Simulation summary

EV93 gives Li2AgPSe2S2 (Fmm2) an average high-frequency dielectric constant of 5.280 and a long-wavelength index of refraction (isotropic average) of 2.298.
GGA-PBEsol predicts that RbCdPO4 (I-4) has an average high-frequency dielectric constant of 2.553, a long-wavelength index of refraction (isotropic average) of 1.598 and a signed birefringence (nε − nω) of -0.011.
GGA-PBEsol predicts that NaYBi2O6 (R3) (remark: doubtful) has an average high-frequency dielectric constant of 7.087 and a long-wavelength index of refraction (isotropic average) of 2.662.
r²SCAN gives Pb2Hg4Se3S3 (P1) (+3% biaxial strain parallel to (001), zero out-of-plane strain) an average high-frequency dielectric constant of 8.153 and a long-wavelength index of refraction (isotropic average) of 2.855.
GGA-PBEsol gives Ga2Al2S2TeSe3 (P1) an average high-frequency dielectric constant of 7.073 and a long-wavelength index of refraction (isotropic average) of 2.660.
GGA-PBEsol predicts that wurtzite-stannite MgCu2SiSe4 (under +6.75% shear between [010] and [100]) (remark: doubtful) has an average high-frequency dielectric constant of 8.503 and a long-wavelength index of refraction (isotropic average) of 2.916.
r²SCAN gives K2TiCl2I4 (C2/m) (with the lattice vectors of K2HfCl2I4) (remark: doubtful) an average high-frequency dielectric constant of 4.114 and a long-wavelength index of refraction (isotropic average) of 2.028.
AM05 gives Li3ClI2 (Imm2) an average high-frequency dielectric constant of 3.032 and a long-wavelength index of refraction (isotropic average) of 1.741.
GGA-PBEsol predicts that Hf2TiSnC4 (P3m1) (remark: doubtful) has an average high-frequency dielectric constant of 13.70, a lattice thermal conductivity at room temperature, averaged over x, y and z of 31.05 W/m-K, a lattice thermal conductivity perpendicular to the c axis at room temperature of 40.58 W/m-K, a lattice thermal conductivity in the c direction at room temperature of 11.99 W/m-K, a directionally averaged lattice thermal conductivity at room temperature without isotope scattering of 33.96 W/m-K and a long-wavelength index of refraction (isotropic average) of 3.702.
GGA-PBEsol predicts that FrAgCu2TeSe (C2/m) (2/2 superlattice) (remark: doubtful) has an average high-frequency dielectric constant of 5.860 and a long-wavelength index of refraction (isotropic average) of 2.421.
GGA-PBEsol predicts that NaLiZnTe2 (P3m1) (remark: doubtful) has an average high-frequency dielectric constant of 7.015 and a long-wavelength index of refraction (isotropic average) of 2.649.
HLE16 gives KTaO3 (Pm-3m) (+1.2% shear strain between [001] and [110]) an average high-frequency dielectric constant of 5.524 and a long-wavelength index of refraction (isotropic average) of 2.350. In experiments on unstrained KTaO3 (Pm-3m), the electronic permittivity is 4.592 and the refractive index is 2.152 (single crystal, refractive index at 1539 nm).
DFT-LDA predicts that K2ZrF6 (P-31m) has an average high-frequency dielectric constant of 2.054, a long-wavelength index of refraction (isotropic average) of 1.433 and a signed birefringence (nε − nω) of -0.002. As measured, K2ZrF6 (monoclinic, C2/c) has a refractive index of 1.466 (at 589 nm).
r²SCAN predicts that Cs2NaInBr5Cl (I4mm) has an average high-frequency dielectric constant of 3.046 and a long-wavelength index of refraction (isotropic average) of 1.745.
GAM gives Mg2Cd4SeTe5 (P3m1) (remark: doubtful) an average high-frequency dielectric constant of 8.012 and a long-wavelength index of refraction (isotropic average) of 2.831.
PBEsol+D3(BJ) predicts that RbO2Cl (Cmcm) has an average high-frequency dielectric constant of 2.705 and a long-wavelength index of refraction (isotropic average) of 1.645.
r2SCAN+D3(BJ) gives CdBeZn2S4 (P3m1) an average high-frequency dielectric constant of 5.325, a long-wavelength index of refraction (isotropic average) of 2.308 and a signed birefringence (nε − nω) of 0.080.
r²SCAN predicts that HfSnO4 (Pnc2) has an average high-frequency dielectric constant of 4.261 and a long-wavelength index of refraction (isotropic average) of 2.064.
r2SCAN+D3(BJ) predicts that Bi3Sb3WO12 (R3) has an average high-frequency dielectric constant of 5.578, a long-wavelength index of refraction (isotropic average) of 2.362 and a signed birefringence (nε − nω) of 0.061.
GGA-PBEsol gives HfGe2N4 (I-42d) an average high-frequency dielectric constant of 7.320 and a long-wavelength index of refraction (isotropic average) of 2.706.
DFT-LDA gives MgZrIrTl (F-43m) (remark: doubtful) an average high-frequency dielectric constant of 22.20 and a long-wavelength index of refraction (isotropic average) of 4.711.
GGA-PBEsol gives NaRhSe2 (R-3m) (remark: doubtful) an average high-frequency dielectric constant of 14.98 and a long-wavelength index of refraction (isotropic average) of 3.870.
GGA-PBEsol gives Sr3TaN3 (Cmcm) (with the lattice vectors of Ca3TaN3) (remark: doubtful) an average high-frequency dielectric constant of 7.862 and a long-wavelength index of refraction (isotropic average) of 2.804.
r²SCAN predicts that NaBa2AgBr6 (R3) has an average high-frequency dielectric constant of 3.126, a long-wavelength index of refraction (isotropic average) of 1.768 and a signed birefringence (nε − nω) of -0.022.
GGA-PBEsol predicts that Zn3CdO2S2 (C2) (remark: doubtful) has an average high-frequency dielectric constant of 6.355 and a long-wavelength index of refraction (isotropic average) of 2.521.
r2SCAN+D3(BJ) gives Ga4SiGeSe2 (I-4) (remark: doubtful) an average high-frequency dielectric constant of 11.45 and a long-wavelength index of refraction (isotropic average) of 3.384.
GGA-PBEsol gives CsMg4Sb3 (P4/mmm) (remark: doubtful) an average high-frequency dielectric constant of 9.040 and a long-wavelength index of refraction (isotropic average) of 3.007.
GGA-PBEsol predicts that Li6TePo2 (Immm) has an average high-frequency dielectric constant of 5.640 and a long-wavelength index of refraction (isotropic average) of 2.375.
DFT-LDA predicts that Ca2PtO4 (Cmmm) has an average high-frequency dielectric constant of 4.414 and a long-wavelength index of refraction (isotropic average) of 2.101.
GGA-PBEsol predicts that MgZn3Se4 (P-43m) has an average high-frequency dielectric constant of 6.649, a long-wavelength index of refraction (isotropic average) of 2.579 and a signed birefringence (nε − nω) of 0.000.
SOGGA predicts that zircon-type yttrium orthovanadate has an average high-frequency dielectric constant of 4.290, a long-wavelength index of refraction (isotropic average) of 2.071 and a signed birefringence (nε − nω) of 0.209. In experiments on it, the refractive index is 2.1 (tetragonal, single crystal, average index) and the size of the birefringence is 0.23 (tetragonal, single crystal, at 589 nm).
EV93 predicts that AuAsO2 (P21/m) has an average high-frequency dielectric constant of 7.295 and a long-wavelength index of refraction (isotropic average) of 2.701.